At the EAM (force field) level, CuCoTi$_{2}$ [#123] ([100]–[001] shear strain: +2.25%) shows an energy difference ΔE with respect to the unstrained lattice of 2.012 meV atom⁻¹ and a shear stress component of 1.979 GPa. At the DFT (r2SCAN) level, tantalum nitride [#109] (ε$_{biax}$ = +1% in the (001) plane) shows an atomic volume of 11.0 Å^3/atom. When unstrained TaN (P6/mmm) is measured, the volume is 11.31 Å³/atom (diffraction). At the HSE06@PBE level, GaInSe$_{2}$ [#160] (ε$_{biax}$ = +1% in the (0001) plane) shows a calculated lowest direct band-gap energy E$_{dir}$ of 0.709 eV. At the DFT (PBEsol) level, Cd$_{2}$SeTe [#166] shows a DOS within ~0.2 eV of E$_{F}$ of 0.318 states/eV per atom and a mean carrier speed at the Fermi energy of 4.765 10⁵ m/s.